1. ZrTiHfN3 (Imm2): HSE volume 11 Å³ per atom
2. RbLiCdS2 (P3m1): GGA-PBEsol volume 24 Å³ per atom
3. GeSi₅ (I-4m2, No. 119): rev-vdW-DF2 volume 21 Å³ per atom
4. CuHg₂AlSe₄ (I-42m, No. 121): GGA-PBEsol volume 25 Å³ per atom
5. La₂ScGa₂ (Immm, No. 71): r²SCAN volume 27 Å³ per atom
6. Ce₂O₂S (P-3m1, No. 164): MACE-MPA-0 (machine-learned potential) volume 18 Å³ per atom
7. Sn₃Ge₂Si (P3m1, No. 156): GFN1-xTB (tight binding) volume 28 Å³ per atom
8. hexagonal close-packed Rh, under 8 GPa pressure: PET-OMAD-S (machine-learned potential) volume 13 Å³ per atom [expt.: Rh (Fm-3m) at ambient pressure: volume = 13.75 Å³/atom (diffraction)]
9. CaRh₂GaSi (I4mm, No. 107): rMS-RPBEl volume 18 Å³ per atom
10. InGaBSb₃ (Cc, No. 9): HSE volume 26 Å³ per atom
11. Hf₂SnS₃Se₃ (P3m1, No. 156): HSE06+D3(BJ) volume 22 Å³ per atom
12. GeO2 (I4/m): GGA-PBEsol volume 11 Å³ per atom [expt.: GeO2 (P42/mnm): volume = 9.22 Å³/atom (diffraction)]
13. V₄W (R-3m, No. 166): optB88-vdW volume 14 Å³ per atom
14. AgCuHgPbTe4 (I-4): r²SCAN volume 33 Å³ per atom
15. Hf₂GeN₄ (I-42d, No. 122), -1.2% [001] uniaxial strain: DFT-LDA volume 12 Å³ per atom
16. SiGe₄ (R3m, No. 160): GGA-PBEsol volume 22 Å³ per atom
17. La₄AsTe₃ (Cmmm, No. 65): r²SCAN volume 33 Å³ per atom
18. MgGa₂SnAs₄ (I-42m, No. 121): r²SCAN volume 25 Å³ per atom
19. Mg₃Zn₃GeSe₈ (C2/m, No. 12): GGA-PBEsol volume 20 Å³ per atom
20. 2H-AgInO2 (P63/mmc): MACE-MPA-0 (machine-learned potential) volume 16 Å³ per atom [expt.: AgInO2 (R-3m): volume = 14.63 Å³/atom (diffraction)]
21. V₄NiPd (Cmmm, No. 65): r2SCAN+rVV10 volume 13 Å³ per atom
22. PbSe₂ (Pa-3, No. 205): DFT-LDA volume 29 Å³ per atom
23. SnBr2I2 (C2/c), at 4.5 GPa: PBEsol+D3(BJ) volume 29 Å³ per atom
24. MgZn2SSe2 (I-4m2): GGA-PBEsol volume 22 Å³ per atom
25. Sc₂TiO (Cmmm, No. 65): GGA-PBEsol volume 16 Å³ per atom
26. TaP (I4₁md, No. 109), -3.6% [001] uniaxial strain: HISS+SOC volume 15 Å³ per atom
27. Zr₂Sn (I4/mcm, No. 140): r2SCAN+SOC volume 23 Å³ per atom
28. Cs4Cu3Ag (Pmm2): AM05 volume 38 Å³ per atom
29. HOF (P212121), at 4 GPa: vdW-DF-cx volume 8 Å³ per atom
30. Ti5Al2 (C2/m), at 12 GPa: SCAN+rVV10 volume 15 Å³ per atom
31. MgHfPd₂ (Fm-3m, No. 225), under biaxial strain of +3% in the (111) plane: r2SCAN-L volume 18 Å³ per atom
32. RuRh₂Pt (I-4m2, No. 119), +1.5% [001] uniaxial strain: r²SCAN volume 14 Å³ per atom